Bi2Te2S (R-3m): theory against experiment

Lattice constant c: expt.: 29.589 Å (tetradymite) | calculated: PBE+D3(BJ) 29.39 Å
Band gap: expt.: 0.22 eV (polycrystal, from the Seebeck coefficient against temperature) | calculated: r2SCAN 0.32 eV; r²SCAN+D4 0.32 eV; HSEsol 0.39 eV; GW (G0W0@PBE) 0.33 eV; HSE06+D3 0.44 eV; r²SCAN+rVV10 0.56 eV; PBEsol+D3(BJ) 0.00 eV; HSE06 0.44 eV; LDA 0.00 eV